Simulation summary

compound & symmetry & system & method & remark & result & experimental value \\
\hline
NbTa3 & P42/mmc & on the lattice of NbW3 & r²SCAN & - & density of states within about 0.2 eV of the Fermi energy 1.011 states/eV per atom & - \\
CaAgSeCl & R-3m, #166 & - & revPBE0 & - & computed minimum direct energy gap 3.375 eV & - \\
HfZnAl$_2$ & I4/mmm, #139 & on the lattice of TaZnAl2 & r²SCAN & - & density of states within about 0.2 eV of the Fermi energy 0.576 states/eV per atom; average electron speed at the Fermi level 5.306 10⁵ m/s; Drude ħω_p (rms average over x, y and z) 5.760 eV; free-carrier plasma energy in the ab plane 5.744 eV; c-axis Drude plasma frequency 5.792 eV; product of resistivity and electron mean free path, averaged over directions 9.472 10⁻¹⁶ Ω m² & - \\
PtPdNi$_4$ & F-43m, #216 & - & MACE-MPA-0 (machine-learned potential) & - & lowest optical-branch frequency at the BZ center (negative for an imaginary mode) 58.73 1/cm & - \\
CuZnAlSe$_3$ & Cm, #8 & - & TASK & doubtful & directionally averaged hole effective mass (harmonic mean) 0.985 m0 & - \\
K$_2$NaSb & F-43m, #216 & - & MACE-MPA-0 (machine-learned potential) & - & formation enthalpy -0.4 eV per atom & - \\
Cu$_2$ZnBr$_4$ & P-42m, #111 & - & OFR2 & - & formation enthalpy -0.7 eV per atom & - \\
In$_8$Bi$_3$P$_5$ & I-4m2, #119 & - & PET-OMat-S (machine-learned potential) & - & polycrystalline shear wave velocity 1.844 km/s; θ$_D$ from the mean sound velocity 194.9 K & - \\
Bi$_3$O$_4$I & P4/mmm, #123 & - & BEEF-vdW & - & lowest optical-branch frequency at the BZ center (negative for an imaginary mode) 45.52 1/cm & - \\
Zr$_2$WV$_3$ & R-3m, #166 & on the lattice of Zr2WMo3 & r2SCAN+rVV10+SOC & - & computed E$_g$ 0.0 eV & - \\
In2SnF4 & I4/mmm & - & MS0 & - & directionally averaged hole effective mass (harmonic mean) 1.192 m0 & - \\
ordered Ga$_{0.6}$Al$_{0.4}$P$_{0.8}$Sb$_{0.2}$ & R3m, #160 & - & r²SCAN & doubtful & conduction-band effective mass 0.21 m0 & - \\
CuHg$_2$AlSe$_3$S & Cm, #8 & - & PET-OMAD-S (machine-learned potential) & - & formation enthalpy -0.4 eV per atom & - \\
PtPd$_2$Cu & P4/mmm, #123 & - & r2SCAN+rVV10 & - & density of states within about 0.2 eV of the Fermi energy 0.883 states/eV per atom; average electron speed at the Fermi level 4.124 10⁵ m/s & - \\
ordered Cd$_{0.5}$Hg$_{0.25}$Zn$_{0.25}$S & R3m, #160 & +2% uniaxial strain along [1-100] & vdW-DF-C09 & - & cell volume per atom 24 Å³/atom & - \\
MgLaCuP$_2$ & P3m1, #156 & - & r2SCAN+SOC & - & cell volume per atom 21 Å³/atom & - \\
BaCaMgAu$_2$ & I-4m2, #119 & - & LDA+SOC & doubtful: it includes the strain energy of another functional's geometry & formation enthalpy -0.6 eV per atom & - \\
YRh$_2$Sn & I4/mmm, #139 & +1.5% shear strain between [110] and [001] & PET-OMAD-S (machine-learned potential) & - & lowest optical-branch frequency at the BZ center (negative for an imaginary mode) 118.5 1/cm & - \\
Bi2Sn3As6 & R3m & - & r²SCAN & - & cell volume per atom 25 Å³/atom & - \\
ScRhAu$_2$ & P4/mmm, #123 & - & AM05 & - & elastic tensor component C$_{33}$ 242.4 GPa; elastic tensor component C$_{44}$ 108.7 GPa; Poisson's ratio ν$_H$ in the Hill approximation 0.322; polycrystalline longitudinal sound velocity 4.436 km/s; polycrystalline shear wave velocity 2.276 km/s; θ$_D$ from the mean sound velocity 300.0 K & - \\
LaSn$_2$ & I4$_1$/amd, #141 & - & GGA-PBEsol & - & formation enthalpy -0.6 eV per atom & - \\
Al$_2$CO & I-42d, #122 & - & GGA-PBEsol & - & directionally averaged long-wavelength refractive index 2.389; signed birefringence (n$_ε$ − n$_ω$) -0.041 & Al2CO (hexagonal, P63mc): refractive index = 2.11 (at 589 nm, in the basal plane) \\
GaS & R-3m & - & r2SCAN+D3(BJ) & - & cell volume per atom 21 Å³/atom & GaS (P63/mmc): volume = 21.57 Å³/atom (diffraction) \\
ordered AuIn$_{0.75}$Ga$_{0.25}$O$_2$ & P-3m1, #164 & - & PET-MAD-S 1.6 (machine-learned potential) & without LO-TO splitting & highest optical phonon frequency at Γ 676 1/cm & - \\